Calculated properties

| formula | space group | experiment | theory | remark | result |
|---|---|---|---|---|---|
| wurtzite-stannite copper magnesium tin sulfide | - | - | r²SCAN+rVV10 | - | modulus of rigidity 25 GPa; elastic modulus (E) 68 GPa |
| MnFeN | P31m | - | LDA | the magnetic order is undecided | maximum on-site magnetic moment 1.12 Bohr magnetons; μ_0M_s 0.67 T; modulus of the electron spin polarization P(E_F) 21 %; energy by which FM order is favored over the best competing order 0.0 meV per magnetic atom |
| BiFeO5Si | C2/c, no. 15 | - | HSE06 | - | mean atomic volume 11.9 Å³/atom |
| double perovskite barium indium tantalate | - | - | r²SCANh | - | theoretical minimum direct band gap 5.74 eV; theoretical E_g (with SOC) 5.65 eV; theoretical density 7.78 g/cc; energy relative to competing phases -75 meV/atom |
| Ta5VBi2 | I4/mcm | - | r²SCAN+rVV10 | - | mean atomic volume 19.0 Å³/atom |
| O3RaZr | Pm-3m, no. 221 | - | r2SCAN | - | bulk modulus B_0 160 GPa |
| λ-ditantalum pentoxide | Pbam, no. 55 | Ta2O5 (Pmmm): volume = 12.73 Å³/atom (diffraction) | r²SCAN+rVV10 | - | mean atomic volume 12.2 Å³/atom |
| CoSe5Sr2Te | P21, no. 4 | - | r2SCAN | - | maximum on-site magnetic moment 0.31 Bohr magnetons; μ_0M_s 0.00 T; modulus of the electron spin polarization P(E_F) 0.00 % |
| ClF3Tc | P21/c, no. 14 | - | r²SCAN+rVV10 | - | formation enthalpy -2.03 eV atom⁻¹ |
| Os3SiU2(10-12) slab | P63/mmc, no. 194 | - | r2SCAN | - | work function φ 3.36 eV |
| C2Fe2V3 | I4/mmm, no. 139 | - | r2SCAN | - | bulk modulus B_0 210 GPa |
| Ba6Hf3MoO18ReTa | Pm, no. 6 | - | r2SCAN | - | modulus of rigidity 105 GPa; elastic modulus (E) 261 GPa |